Simulation summary

| compound | symmetry | system | method | remark | result | experimental value |
|---|---|---|---|---|---|---|
| BaSrCeSnO$_6$ | Pmmm | - | GGA-PBEsol | - | mean distance from Sr to its 12 nearest neighbours 2.994 Å | - |
| InGa2Sb3 | Imm2 | (010) surface, 6.7 Å film | GGA-PBE | doubtful: the gap is so narrow that the bands may be crossed or inverted | calculated smallest direct gap 0.859 eV | - |
| Pb2SeTe | R-3m | Cl substituting for Se, 1 in 7 | GGA-PBEsol | - | calculated widest gap near the Fermi level 0.465 eV; calculated gap between filled and empty levels 0.000 eV | undoped PbSe0.5Te0.5 (alloy, Fm-3m): band gap = 0.3 eV (300 K, optical gap) |
| Ti2CN | Pmmn | S substituting for N, 1 in 8 | GGA-PBEsol | - | density of states within about 0.4 eV of the Fermi level 0.311 states/eV per atom | - |
| CsPbI2Br perovskite | P4/mmm | - | DFT-LDA | - | hole mass (harmonic mean over directions) 0.139 m_e | - |
| Mn$_3$Sn | P6$_3$/mmc | (0001) surface, 8.6 Å slab | GGA-PBE | - | density of states within about 0.2 eV of the Fermi level 1.071 states/eV per atom; spin polarisation near the Fermi level -10.69 %; largest spin moment on one atom 2.955 μB | - |
| AgNO2 | Imm2 | sheet, 2 layers | HSE06@PBE | - | ionization potential 7.55 eV | - |
| In$_7$P$_2$As$_5$ | R3m | neutral vacant As site (Va$_{\mathrm{As}}$) (site 2 of 5), supercell of 42 atoms | GGA-PBEsol | doubtful: the moment doesn't fit the electron count, so bands are partly filled on this k-mesh | net spin moment of the cell 0.626 μB; largest spin moment on one atom 0.038 μB | - |
| NbSnSe$_4$ | P$\bar{3}$m1 | neutral vacant Se site (Va$_{\mathrm{Se}}$) (next to 3 Sn), relative to the pure elements, supercell of 24 atoms | PET-OMAD-S (machine-learned potential) | doubtful: it includes the strain energy of another functional's geometry | formation energy 1.25 eV | - |
| ordered PtGe$_{0.5}$Si$_{0.5}$ | Pmn2$_1$ | - | GGA-PBEsol | - | density of states within about 0.4 eV of the Fermi level 0.251 states/eV per atom | - |
| SnSi3 | P-4m2 | neutral Li interstitial, 32-atom cell, Si-rich | optB88-vdW | doubtful: it includes the strain energy of another functional's geometry | formation energy 0.21 eV | - |
| ScAl3C3 | P63/mmc | neutral O interstitial, 42-atom cell, from the pure elements | GGA-PBEsol | - | formation energy 0.56 eV | - |
| Sn$_4$S$_4$TeSe$_3$ | - | sheet | GGA-PBEsol | - | mean distance to the nearest neighbour 2.644 Å; height between the outermost atoms 3.311 Å; lattice constant a 7.506 Å; mean distance from Se to its 3 nearest neighbours 2.685 Å; mean distance from Te to its 3 nearest neighbours 2.864 Å | - |
| MgHgZn$_2$O$_4$ | P3m1 | (11$\bar{2}$0) surface, 8.4 Å slab | r2SCAN meta-GGA | - | electron affinity 4.86 eV | - |
| ordered Bi$_2$S$_{1.5}$Te$_{1.5}$ | Cm | - | PBE+D3(BJ) | doubtful | electron effective mass 0.32 m_e | - |
| ordered Ge$_{0.75}$Si$_{0.25}$ | Cm | substitutional Ga impurity at the Ge site (Ga$_{\mathrm{Ge}}$) (site 2 of 6), on 1 of 24 sublattice sites | GGA-PBE | - | lattice constant a 14.94 Å; lattice constant b 4.002 Å; lattice constant c 6.933 Å; mean distance from the doped site to its 4 nearest neighbours 2.448 Å; change in volume per atom 0.022 % | - |
| B4 ZnO | - | (10$\bar{1}$0) surface, 11.2 Å slab | PBE+D4 | - | calculated band gap 0.96 eV | bulk ZnO (hexagonal, P63mc): band gap = 3.3 eV |
| orthorhombic GeS | - | - | PBE0@PBE | - | calculated band gap 2.32 eV | band gap = 1.69 eV (orthorhombic layered, 80 K, optical absorption) |
| BaSe2 | C2/c | (010) surface, 12.0 Å film | HSE06@PBE | - | calculated smallest direct gap 1.592 eV | - |
| Pt$_2$NiCd | C2/m | (010) surface, 8.3 Å slab | DFT-LDA | - | calculated band gap 0.00 eV | - |
| Li | - | (0001) film, roughly 10 Å in thickness, outermost Li sites occupied by Sc | GGA-PBEsol | - | work function 3.79 eV | - |
| NiPt | - | (100) film, about 9 Å thick ({111} on the underlying cubic axes), with Ru for the outermost Pt | BLYP | - | work function 4.56 eV | - |
| ordered Sn$_{0.5}$Ge$_{0.5}$O$_2$ | P2/c | (001) surface, 7.6 Å slab | PBE+D3(BJ) | doubtful: it includes the strain energy of another functional's geometry | surface energy 1.67 J/m2 | - |
| HfSSe | P3m1 | sheet, N = 3 layers | DFT-LDA | doubtful | electron affinity 5.73 eV | - |